Simulation summary

Within revPBE+D3(BJ), a cubic Na$_{3}$SbSe$_{4}$(001) slab (film 14.8 angstroms in thickness) is found to have an electron affinity of 4.6 eV. a δ-TiH$_{2}$(110) slab (film 14.1 angstroms in thickness) was studied in DFT (LDA) (remark: doubtful: it includes the strain energy of another functional's geometry), where its surface energy per unit area equals 2.0 J/m². a monoclinic ordered MnSi$_{0.5}$Ge$_{0.5}$(100) slab (P2$_{1}$, no. 4) (film 13.7 angstroms in thickness) was studied in DFT-PBEsol, where its total magnetic moment per atom equals 0.7 μB/atom. a tetragonal Zr$_{2}$Ir(101) slab (I4/mcm, no. 140) (film 6.4 angstroms in thickness) was studied in optB88-vdW, where its surface energy per unit area equals 2.1 J/m². Within AM05, Li3LaCSe (P3m1) (remark: doubtful: it includes the strain energy of another functional's geometry) is found to have an E$_{form}$ of -0.6 eV per atom. a rhombohedral ordered Ba$_{0.2}$Sr$_{0.8}$(0001) slab (R$\bar{3}$m, no. 166) (film 17.2 angstroms in thickness) was studied in rev-vdW-DF2, where its electron work function equals 2.5 eV. a B3 AlAs(110) slab (film 6.0 angstroms in thickness) was studied in MS2, where its E$_{vac}$ − E$_{VBM}$ equals 5.6 eV. In the lab, AlAs (F-43m) shows an ionisation energy of 6 eV. Within DFT-PBEsol, a neutral As vacancy in Ga4AsN3 (P-43m) (32-atom cell) is found to have a mean radial displacement of the defect's first coordination shell (positive outward) of -0.209 Å and a max. displacement of host atoms of 0.209 Å. Within MACE-MPA-0+D3(BJ) (machine-learned potential), trigonal PtS$_{2}$ (P$\bar{3}$m1, no. 164) (remark: doubtful: it relaxed to a cell whose proportions differ from the given one's by over 8%) is found to have a mean atomic volume of 18 Å³/atom. In experiments on it, the volume is 18.26 Å³/atom (diffraction). a tetragonal Zr$_{3}$Ga$_{2}$(100) slab (P4/mbm, no. 127) (film 3.6 angstroms in thickness) was studied in PET-MAD-S 1.6 (machine-learned potential), where its surface energy per unit area equals 2.1 J/m². Within Stillinger-Weber (force field), orthorhombic CdHg$_{4}$Se$_{4}$Te (Imm2, no. 44) is found to have a VRH shear modulus G of 18.92 GPa and a polycrystalline Young's modulus (Hill) of 50.30 GPa. Within DFT-PBEsol, a trigonal Sn$_{2}$CGe(11$\bar{2}$0) slab (P3m1, no. 156) (film 5.9 angstroms in thickness) (remark: doubtful: it includes the strain energy of another functional's geometry) is found to have a surface energy per unit area of 0.5 J/m².